Formula  Space group  System  measured  Theory  Remark  Mean atomic volume [Å³/atom]
ZrO2  No. 137  pressure: 2 GPa  ZrO2 (P42/nmc) at ambient pressure: volume = 11.13 Å³/atom (diffraction)  PBE  -  11.4
Mn3Al  I4/mmm  +1% biaxial strain in the (001) plane  -  optB86b-vdW  -  12.1
ordered TiSi0.5Ge0.5O4  No. 44  -  -  PET-OMat-S (machine-learned potential)  -  9.8
LiAlTi2O6  No. 25  pressure: 9 GPa  -  PET-OMAD-S (machine-learned potential)  -  10.1
ordered Y3Sc0.5Ga0.5N4  No. 12  [001] axis strained uniaxially by -0.5%  -  PET-OMat-S+D3(BJ) (machine-learned potential)  -  13.4
LiCuS2  No. 58  (010) biaxial strain, ε = -3%  -  PBEsol  -  15.5
MnNiS2  No. 166  -  -  PBEsol  doubtful  14.0
Te  No. 221  -  Te (P3221): volume = 33.77 Å³/atom (diffraction)  PET-MAD-S 1.6 (machine-learned potential)  -  32.4
Ruddlesden-Popper Sr2TiO4  I4/mmm  -  volume = 13.58 Å³/atom (diffraction)  LDA  -  12.9
CuAu-ordered Ga2AsSb  P-4m2  -  -  r²SCAN+D4  -  25.4
MnGeO3  No. 161  pressure: 2.5 GPa  MnGeO3 (Pbca) at ambient pressure: volume = 12.20 Å³/atom (diffraction)  r2SCAN  not the ground state  9.8
Ti2CN  No. 59  [010] axis strained uniaxially by -0.8%  -  r2SCAN  -  9.8
ordered In0.2Ga0.8P0.6Sb0.4  No. 8  -  -  SevenNet-0 (machine-learned potential)  -  25.0
zinc blende LiCl  -  -  LiCl (Fm-3m): volume = 17.00 Å³/atom (diffraction)  PBEsol  -  20.1
PdCuIr4  No. 123  -  -  MACE-MPA-0 (machine-learned potential)  -  16.9
Ag3NO4  No. 218  -  -  MACE-MPA-0 (machine-learned potential)  -  12.9
B1 ScN  -  [110] axis strained uniaxially by -1.6%  unstrained ScN (Fm-3m): volume = 11.46 Å³/atom (diffraction)  PBE  -  11.4
ordered In0.75Ga0.25N  No. 156  -  -  r2SCAN  -  14.5
Ge2SbGaTe5  No. 156  -  -  LDA  -  27.3
Sb2S3  No. 12  -  Sb2S3 (Pnma): volume = 24.33 Å³/atom (225 K, diffraction)  vdW-DF-C09  -  23.1
Ba3C  No. 193  (0001) biaxial strain, ε = +1%  -  PET-OMat-S (machine-learned potential)  -  48.5
epsilon-Cu3Sn  No. 59  (001) biaxial strain, ε = +1.2%  unstrained Cu3Sn (Pmmn): volume = 14.05 Å³/atom (diffraction)  PBEsol  -  14.0
Na2LiNbO4  No. 187  -  -  revPBE  -  13.5
MgHgH3F  No. 38  pressure: 8 GPa  -  PBEsol  -  10.3
PrNi2Bi2  No. 129  -  -  PBE  -  22.2
ordered In0.5Ga0.5S0.125Se0.875  No. 156  (0001) biaxial strain, ε = -0.75%  -  r²SCAN+D3(BJ)  -  26.3
FeSi-type RuSi  P213  -  -  LDA  -  12.7
Hf3Cu4Ge2  No. 189  [11-20] axis strained uniaxially by +1.2%  -  r2SCAN  -  15.4
hexagonal close-packed Ta  -  -  Ta (P-421m): volume = 18.41 Å³/atom (diffraction)  PBEsol+SOC  -  18.1
delta2-MoN  -  -  MoN (P63mc): volume = 10.01 Å³/atom (diffraction)  PBE  -  10.1
CsCl-type FeAl  -  (001) biaxial strain, ε = +0.8%  unstrained FeAl (Pm-3m): volume = 12.32 Å³/atom (diffraction)  EAM (force field)  -  13.5
CdZn5S3Se3  No. 8  (001) biaxial strain, ε = -1%  -  Stillinger-Weber (force field)  -  21.9